DFT results

According to r2SCAN+U, Ti4FeBiPb4O15 [Cmm2, orthorhombic] (remark: not an altermagnet) has a spin polarisation of a current along its best direction of 0.00 %, a largest altermagnetic splitting of 0.00 eV and a mean altermagnetic splitting of 0.000 eV.

According to DFT (r2SCAN), Mn3Pd7 [C2/m] has a shear modulus of 58 GPa and a Young's modulus of 156 GPa.

According to evGW0, ZnMg2As2 [P3m1, trigonal] has a computed band gap of 1.47 eV.

At the r2SCAN+DMFT at 600 K with a fixed double counting, paramagnetic level, NiFe3 [Cmmm, orthorhombic] shows a paramagnet's gap by DMFT of 0.0 eV, a largest instantaneous local moment along one axis by DMFT of 2.41 μB and a lasting local moment by DMFT of 1.91 μB.

At the vdW-DF-cx level, Ge2Se3 [R-3m] shows a computed band gap of 0.00 eV. Experiment gives Ge2Se3 (amorphous) an optical gap of 1.8 eV.

According to hybrid DFT (HSE06), In2Ba3O6 [I4/mmm, tetragonal] has a computed least direct gap of 2.84 eV.

According to DFT (r2SCAN), zircon-type scandium vanadate has a volume of 11.7 Å³/atom. In experiments on ScVO4 (I41/amd), the volume is 11.79 Å³/atom (296 K, diffraction).

At the r2SCAN+U level, W2Mn3Ni3Li4O16 [Cm, monoclinic] shows a shear modulus of 70 GPa and a Young's modulus of 177 GPa.

At the DFT (r2SCAN) level, HgSrO2 [R-3m, rhombohedral] shows a shear modulus of 14 GPa and a Young's modulus of 38 GPa.

According to r2SCAN+rVV10, MgBa2H6 [P-3m1, trigonal] has a shear modulus of 35 GPa and a Young's modulus of 81 GPa.

According to DFT (r2SCAN), Ca2Al2O5 [Ima2] has a computed least direct gap of 4.34 eV.

At the hybrid DFT (HSE06) level, Ruddlesden–Popper V2Sr3O7 shows a formation energy of -2.90 eV/atom.

According to r2SCAN+U, Mn5O8 [C2/m, monoclinic] has a density of 4.89 g/cm³ and an energy above competing phases of 0 meV/atom. In the lab, it shows a density of 4.85 g/cm³ (monoclinic, 293 K).

At the DFT (r2SCAN) level, Sn2Li6O7 [P-1, triclinic] shows a bulk modulus of 94 GPa.

At the DFT (r2SCAN) level, MoSi2-type Al2Os shows a bulk modulus of 206 GPa.

At the the RPA on formation and cohesion (on r2SCAN's orbitals) level, V5Si3N [P63/mcm, hexagonal] shows a formation energy by the RPA of -0.69 eV per atom.